At the a learned potential, at 300 K with vibrations, on a structure that the potential relaxed and DFT didn't level, Sr₃HfBi₅ intermetallic (space group P6₃/mcm, No. 193) shows a volume at room temperature from a machine-learned potential including vibrational effects of 31.87 Å³/atom.
At the a learned potential, at 300 K with vibrations, on a structure that the potential relaxed and DFT didn't level, magnesium nickel ruthenium boride (MgNi₂RuB₂) (space group P6₂22, No. 180) shows a volume at room temperature from a machine-learned potential including vibrational effects of 10.75 Å³/atom.
At the a learned potential, at 300 K with vibrations, on a structure that the potential relaxed and DFT didn't level, MgSn2Sb2 (space group R-3m) shows a volume at room temperature from a machine-learned potential including vibrational effects of 27.98 Å³/atom.
At the a learned potential, at 300 K with vibrations, on a structure that the potential relaxed and DFT didn't level, aluminium tantalate (space group C2/m, No. 12) shows a volume at room temperature from a machine-learned potential including vibrational effects of 11.74 Å³/atom. Experiment gives AlTaO4 (C2/m) a volume of 11.73 Å³/atom (diffraction).
At the a learned potential, at 300 K with vibrations, on a structure that the potential relaxed and DFT didn't level, lanthanum titanium antimonide (La₃TiSb₅) (space group P6₃/mcm, No. 193) shows a volume at room temperature from a machine-learned potential including vibrational effects of 27.43 Å³/atom.
According to a learned potential, at 300 K with vibrations, on a structure that the potential relaxed and DFT didn't, TbScNi₂ intermetallic (space group Fm3̄m, No. 225) has a volume at room temperature from a machine-learned potential including vibrational effects of 17.56 Å³/atom.
According to a learned potential, at 300 K with vibrations, on a structure that the potential relaxed and DFT didn't, magnesium rhodium germanide (MgRh₂Ge) (space group Fm3̄m, No. 225) has a volume at room temperature from a machine-learned potential including vibrational effects of 13.78 Å³/atom.
According to a learned potential, at 300 K with vibrations, on a structure that the potential relaxed and DFT didn't, TbPd₂AsP (space group I4mm, No. 107) has a volume at room temperature from a machine-learned potential including vibrational effects of 17.33 Å³/atom.
At the a learned potential, at 300 K with vibrations, on a structure that the potential relaxed and DFT didn't level, Ti₃Nb₂BP₃ (space group P6₃/mcm, No. 193) shows a volume at room temperature from a machine-learned potential including vibrational effects of 13.68 Å³/atom.
At the a learned potential, at 300 K with vibrations, on a structure that the potential relaxed and DFT didn't level, LiY₂Pd₂ intermetallic (space group P4/mbm, No. 127) shows a volume at room temperature from a machine-learned potential including vibrational effects of 21.79 Å³/atom.
At the a learned potential, at 300 K with vibrations, on a structure that the potential relaxed and DFT didn't level, nickel cobalt oxide (Ni₃CoO₄) (space group R3̄m, No. 166) shows a volume at room temperature from a machine-learned potential including vibrational effects of 9.26 Å³/atom.
According to a learned potential, at 300 K with vibrations, on a structure that the potential relaxed and DFT didn't, zirconium gallium hydride (Zr₅Ga₃H) (space group P6₃/mcm, No. 193) has a volume at room temperature from a machine-learned potential including vibrational effects of 18.03 Å³/atom.
At the a learned potential, at 300 K with vibrations, on a structure that the potential relaxed and DFT didn't level, LaB₂C₂ (space group P4/mbm, No. 127) shows a volume at room temperature from a machine-learned potential including vibrational effects of 11.54 Å³/atom. In the lab, LaB2C2 (P4/mbm) shows a volume of 11.55 Å³/atom (diffraction).
At the a learned potential, at 300 K with vibrations, on a structure that the potential relaxed and DFT didn't level, magnesium ruthenium silicide (MgRuSi) (space group P4/nmm, No. 129) shows a volume at room temperature from a machine-learned potential including vibrational effects of 16.64 Å³/atom.
At the a learned potential, at 300 K with vibrations, on a structure that the potential relaxed and DFT didn't level, vanadium nickel phosphide (VNiP) (space group Pnma, No. 62) shows a volume at room temperature from a machine-learned potential including vibrational effects of 11.67 Å³/atom.
According to a learned potential, at 300 K with vibrations, on a structure that the potential relaxed and DFT didn't, nickel beryllium boride (Ni₄BeB₄) (space group P4̄m2, No. 115) has a volume at room temperature from a machine-learned potential including vibrational effects of 8.16 Å³/atom.
At the a learned potential, at 300 K with vibrations, on a structure that the potential relaxed and DFT didn't level, LuCuBC (space group P4/nmm, No. 129) shows a volume at room temperature from a machine-learned potential including vibrational effects of 12.02 Å³/atom.
At the a learned potential, at 300 K with vibrations, on a structure that the potential relaxed and DFT didn't level, calcium magnesium nickel nitride (Ca₂MgNi₃N₃) (space group P6̄2m, No. 189) shows a volume at room temperature from a machine-learned potential including vibrational effects of 16.52 Å³/atom.